Calculated properties

compound, space group, case, functional, remark, result, lab value
tetrataenite (NiFe), -, "(110) face, thickness t = 5.2 Å", r2SCAN, -, "near-Fermi-level density of states (DOS, window half-width ≈ 0.2 eV) 0.856 states/eV per atom; spin polarisation near the Fermi level -72.26 %; maximum site-projected spin moment 3.224 μ_B", -
YAlSc4N6, #8, -, PBE, -, formation energy from the elements -1.66 eV per atom, -
pyrite-type PtSb2, -, -, LDA, -, "near-Fermi-level density of states (DOS, window half-width ≈ 0.4 eV) 0.199 states/eV per atom", -
ordered Ta0.75Nb0.25NO, #8, "v_N^0 (next to 2 Ta), 36-atom supercell, referenced to the pure elements", r2SCAN, -, defect formation energy 3.89 eV, -
Li2FeTe2, P-4m2, "W substituting for Fe, 25% W", PBE, not the ground state, length of lattice vector a 4.415 Å; c lattice constant 6.629 Å; ⟨d⟩ from the doped site to its 4 NNs 2.712 Å; relative change in volume per atom 0.177 %, -
NbW2MoSe8, P-6m2, "Bi substituting for W, 12.5% Bi", vdW-DF2, -, "near-Fermi-level density of states (DOS, window half-width ≈ 0.4 eV) 0.331 states/eV per atom", -
HfZrO4, I41/a, -, SevenNet-l3i5 (machine-learned potential), -, formation energy from the elements -3.40 eV per atom, -
ordered FeSe0.5Te0.5, #187, -, PET-OMat-S (machine-learned potential), -, V/N 18.1 A^3/atom, -
Sn2Ge2Se3Te, Pm, -, PBE0@PBE, "doubtful: the k-points may have missed a band edge, or a crossing of bands", theoretical Eg 1.22 eV, -
Zr3ScN4, #221, "O_N (next to 2 Sc and 4 Zr), 1 out of 16", SevenNet-l3i5 (machine-learned potential), -, substitutional energy -1.73 eV, -
ordered Ge0.4Si0.6, #8, "P_Si (next to 1 Ge and 3 Si), 1 out of 18", PBEsol, -, length of lattice vector a 6.768 Å; lattice parameter b 19.50 Å; c lattice constant 3.932 Å; ⟨d⟩ from the doped site to its 4 NNs 2.363 Å; relative change in volume per atom -0.726 %, -
NiBi2, #12, -, PBEsol, -, "near-Fermi-level density of states (DOS, window half-width ≈ 0.2 eV) 0.481 states/eV per atom", -
PdCu3As2(001) surface, #115, thickness t = 17.7 Å, LDA, -, "near-Fermi-level density of states (DOS, window half-width ≈ 0.2 eV) 0.432 states/eV per atom", -
WPSb(010) surface, #36, thickness t = 6.0 Å, PBEsol, doubtful: the gap is so narrow that the bands may be crossed or inverted, "theoretical direct gap Eg,dir 0.418 eV", -
Nb3MoCN2, #107, -, r2SCAN, -, "near-Fermi-level density of states (DOS, window half-width ≈ 0.4 eV) 0.503 states/eV per atom", -
HfTiSi2, Pmn21, "(100) surface, 7.4 Å film", PBEsol, -, surface energy per unit area 2.13 J m⁻², -
GeS, -, nanosheet, MS2, -, ionization potential 5.18 eV, -
BiSbSTe2, -, "As_Te (next to 3 Sb) in a sheet, with 12.5% arsenic", HSE06, "doubtful: the k-mesh, or the interpolation on it, may be too coarse", net spin magnetic moment per cell 0.500 μ_B; maximum site-projected spin moment 0.080 μ_B, -
TiAl(110) surface, #47, thickness t = 9.5 Å, PBEsol, -, average nearest-neighbor distance 2.733 Å; vertical distance between the film's topmost and bottommost nuclei 7.357 Å; shortest interatomic distance 2.673 Å, -
CdSnS2, P4/mmm, -, PBEsol, -, V/N 21.4 A^3/atom, -
Al3N2As(100) surface, #44, thickness t = 6.6 Å, PBE, -, E_vac − E_CBM 3.52 eV, -
HfSnS2Se2, P2/m, "neutral S vacancy, under +0.5% of biaxial strain in the (100) plane, 24-atom cell, from the pure elements", PBE+D3(BJ), -, defect formation energy 1.71 eV, -
ordered Cd0.25Mg0.75Te, #6, -, LDA, -, V/N 33.2 A^3/atom, -
rock-salt CaTe(001) surface, #225, thickness t = 9.4 Å, PBEsol+D3(BJ), -, E_vac − E_CBM 2.99 eV, CaTe (Fm-3m): electron affinity = 3.53 eV (temperature dependence of conductivity and thermionic emission)
ordered Ta0.5Nb0.5PO5, #99, "Ta_P^0, 28-atom supercell, referenced to the pure elements", PBE, doubtful, defect formation energy -0.70 eV, -
chalcopyrite AgAlS2, -, "Cu_Ag, 1 out of 8", PBE0, -, theoretical width of the largest electronic gap close to EF 3.760 eV; theoretical HOMO-LUMO energy gap ΔEHL 3.760 eV, "undoped AgAlS2 (chalcopyrite, I-42d): band gap = 3.13 eV"
CoIrCl6, C2, "sheet, 2 layers", HSE06, -, ionization potential 7.35 eV, -
W3S4Se2, #156, -, PBE+D3(BJ), -, theoretical width of the largest electronic gap close to EF 0.691 eV; theoretical HOMO-LUMO energy gap ΔEHL 0.691 eV, -
ordered Hf0.5Ti0.5NiSn, #31, "In_Sn (next to 4 Hf, 4 Ni and 2 Ti), 1 out of 8", PBE, -, substitutional energy 1.12 eV, -
MoPO5, #85, "Si_P, 1 out of 4", PBEsol, -, substitutional energy -1.45 eV, -
InGaSSe, R3m, "sheet, 4 layers", PBE+D3(BJ), -, cleaving energy 0.34 J m⁻², -
hexagonal FeTe, P63/mmc, "(11-20) surface, 6.0 Å film", LDA, -, vacuum work function 4.80 eV, "FeTe (P4/nmm): work function = 4.43 eV (film, 10 layers, (001) face, UPS)"